First-principles data

When SrNiSi3 (Fmm2) is calculated with TM, the density of states within about 0.4 eV of the Fermi level is 0.312 states/eV per atom. When SrIr2As2 (I4/mmm) is calculated with PBEsol (remark: without LO-TO splitting), the highest zone-center phonon frequency is 266 cm-1. When Sc6Os3RuAu2 (I4mm) is calculated with PET-OMAD-S (machine-learned potential), the transverse speed of sound in a polycrystal is 2.316 km/s and the elastic Debye temperature is 301.0 K. When TaNbCN (Imm2) is calculated with r2SCAN, the density is 11.19 g/cm³, the mean distance to the nearest neighbour is 2.230 Å, the lattice constant a is 2.908 Å, the lattice constant b is 2.915 Å, the lattice constant c is 10.51 Å and the mean distance from the Nb site to its 6 nearest neighbours is 2.272 Å. We ran r2SCAN+D3(BJ)-ATM on strontium orthosilicate (Fddd) and found that its mean electron effective mass is 0.43 m_e. We ran LDA on C5H3ClN2O2 (P1) and found that its volume is 10.2 Å³/atom. When it is measured, the volume is 11.50 Å³/atom (100 K, diffraction). We ran rVV10+SOC on Na2RuBr6 (R-3) and found that its net magnetic moment is 0.22 μB/atom. We ran HISS+SOC on LaRu2Si2N (I4/mmm) and found that its calculated band gap is 0.00 eV. We ran TPSS on Ga4AlP2BiSb2 (Cm) (remark: doubtful: it includes the strain energy of another functional's geometry) and found that its formation energy is -0.17 eV/atom. When Cr3Si (Pm-3n) (-2.4% biaxial strain in the (110) plane) is calculated with LDA, the volume is 10.5 Å³/atom. Experiment gives unstrained Cr3Si (Pm-3n) a volume of 11.81 Å³/atom (diffraction). When NaIrF6 (R-3) is calculated with r2SCAN+rVV10, the density of states within about 0.2 eV of the Fermi level is 0.668 states/eV per atom, the spin polarisation near the Fermi level is -100 % and the largest spin moment on one atom is 1.047 μB. When L12 FeCu3 (Pm-3m) is calculated with rVV10 (remark: not the ground state), the formation energy is 0.22 eV/atom.